Calculated properties

formula, space group, case, theory, remark, result, experiment
WHfSe2Te2, #187, uniaxial strain ε = +1% along [11-20], DFT-PBEsol, -, density of states within about 0.2 eV of the Fermi level 0.331 states/eV per atom, -
rock-salt PbSe, -, ε_biax = -2% in the (111) plane, DFT-PBE, -, lowest optical phonon at the zone centre (negative if imaginary) 26.47 cm⁻¹, -
ordered Sn0.5Si0.5C, #186, under +3% shear between [1-100] and [0001], GW (G₀W₀@PBE), -, calculated band gap 1.68 eV, -
ordered Ta0.5Nb0.5P, #187, -, DFT-PBEsol, -, density of states within about 0.4 eV of the Fermi level 0.233 states/eV per atom, -
PtMo3Te8, Pmm2, -, rVV10, -, volume 26.9 Å³/atom, -
TaWAl10, P312, -2.4% uniaxial strain along [11-20], DFT-PBE, -, "energy relative to the unstrained cell 5.654 meV/atom; uniaxial stress, positive in tension -4.725 GPa", -
AgCuAl3, Cm, +1.6% uniaxial strain along [100], SCAN, -, density of states within about 0.2 eV of the Fermi level 0.315 states/eV per atom, -
Pt2Si3C3Sn2, P3m1, +2.4% biaxial strain in the (11-20) plane, rVV10, -, lattice constant a 3.304 Å; lattice constant c 17.21 Å; density 7.816 g/cm³; mean distance to the nearest neighbour 2.124 Å; shortest distance from Sn to its first shell of neighbours 2.168 Å; longest distance from Sn to its first shell of neighbours 2.332 Å, -
La2YAl3O9, #65, ε_biax = +2.4% in the (001) plane, HSE06@PBE, -, calculated band gap 4.58 eV, -
tetragonal MgF2, -, uniaxial strain ε = -3% along [100], GW (G₀W₀@PBE), -, calculated band gap 11.44 eV, unstrained MgF2 (P42/mnm): band gap 12.4 eV (reflectance)
ordered Ta0.5Nb0.5RuCo, #44, -, DFT-PBEsol, -, density of states within about 0.2 eV of the Fermi level 1.346 states/eV per atom, -
AlN, -, ε_biax = -0.8% in the (10-10) plane, DFT-PBEsol, without LO-TO splitting, top optical phonon 722 cm-1, "AlN (F-43m): highest zone-centre phonon 646 cm⁻¹ (film, infrared spectroscopic ellipsometry)"